trigonal SrPbV₂O₈ in P3̄ by DFT-PBEsol (remark: doubtful: two programs disagree under PBEsol) -> harmonic mean of the directional hole effective masses 2.270 m0, Hill-averaged Young's modulus 26.62 GPa, elastic stiffness c11 34.85 GPa, elastic stiffness c12 -18.74 GPa, ν_VRH 0.182, longitudinal wave velocity of the polycrystalline aggregate 2.529 km/s
tetragonal Cs₂SrF₄ in I4/mmm, (001) in-plane biaxial strain of +1% by DFT-HSE06 -> calculated minimum direct band gap 7.577 eV, strain energy 0.956 meV per atom, mean in-plane normal stress in the tension-positive convention 0.617 GPa
hexagonal ZrAgAl in P6̄m2, -1.5% [0001] uniaxial strain by DFT (LDA) -> density of states within about 0.2 eV of the Fermi energy 0.738 states/eV per atom, average Fermi velocity 3.451 10⁵ m/s
monoclinic In₂Ga₂TeS₅ in Cm by r2SCAN+D3(BJ) -> electron effective mass m* 0.23 m0
tetragonal CoMn₂Ni in P4/mmm, in the unit cell of CoPt₂Ni by DFT-HSE06 -> net magnetization 2.7 μB/atom
rhombohedral CaB₂GeO₆ in R3̄ by DFT-PBEsol -> electron effective mass m* 1.36 m0
PtCuNi2 in P4/mmm by DFT-r2SCAN -> ρ 12.93 g/cc, mean nearest-neighbor separation 2.567 Å, average nearest-neighbor distance around Ni (CN = 12) 2.575 Å, average nearest-neighbor distance around Cu (CN = 12) 2.575 Å
rhombohedral BiYO₃ in R3̄ by r2SCAN+D3(BJ) -> E_f -2.6 eV atom⁻¹
orthorhombic CaPbZr₂O₆ in Imm2 by DFT-r2SCAN -> electron effective mass m* 0.58 m0
3C-carborundum in F4̄3m, (111) in-plane biaxial strain of -0.5% by DFT-r2SCAN -> lowest zone-centre optic mode frequency (negative when imaginary) 801.8 cm-1
δ-hafnium(III) nitride, -0.8% [111] uniaxial strain by r2SCAN+SOC -> calculated bandgap 0.0 eV [lab value: unstrained HfN (Fm-3m): band gap = 0 eV (a metal, no gap)]
hexagonal Ti₂RhPtGa₂ in P6̄m2 by DFT-HSE06 -> E_f -0.9 eV atom⁻¹
ErRh2PtB in P4/mmm by DFT-r2SCAN -> average volume per atom 15 Å³ per atom
tetragonal KNa₂CuO₂ in I4/mmm by DFT-PBEsol -> E_f -1.1 eV atom⁻¹
monoclinic ZnCuIr₄Sn₄ in C2/m by DFT-PBEsol -> E_f -0.1 eV atom⁻¹
CaPdNiP2 in I-4m2, +3.6% uniaxial strain along [001], other dimensions held by PET-OMat-S (machine-learned potential) -> strain energy 11.73 meV per atom, uniaxial stress σ (positive in tension) 6.367 GPa